Calculated properties

ScNbW4 in F-43m by SCAN → volume 17.5 Å³ per atom
RbAuO2 in Cmcm by PET-OMat-S (machine-learned potential) → volume 22.9 Å³ per atom [measured: volume = 20.89 Å³/atom (diffraction)]
As2 Cu3 K3 in No. 166 by PET-OMAD-S (machine-learned potential) → volume 23.7 Å³ per atom
cubic aluminum antimonide, under 2 GPa pressure by PET-OMAD-S (machine-learned potential) → volume 28.1 Å³ per atom [measured: AlSb (F-43m) at ambient pressure: volume = 28.86 Å³/atom (diffraction)]
Si2 Ta1 Zn1 in No. 123 by MS1 → volume 14.6 Å³ per atom
Ca1 N1 Pt1 in No. 131, ε_biax = +3% in the (110) plane by DFT-PBEsol → volume 16.9 Å³ per atom
chalcopyrite ZnGeSb2 in No. 122, ε_biax = -3% in the (001) plane by DFT-PBEsol → volume 27.2 Å³ per atom
BaInGa3 in I-4m2, +3% biaxial strain in the (001) plane by DFT-r2SCAN → volume 25.1 Å³ per atom
Na1 Rb1 Se1 in No. 129 by r²SCAN+D4 → volume 30.8 Å³ per atom
Hf1 Lu3 Pd4 in No. 8 by MACE-MPA-0 (machine-learned potential) → volume 20.7 Å³ per atom
Y2ZrInO in P4/mmm by mBEEF → volume 20.7 Å³ per atom
Al1 B1 N2 in No. 115 by DFT-PBEsol → volume 8.0 Å³ per atom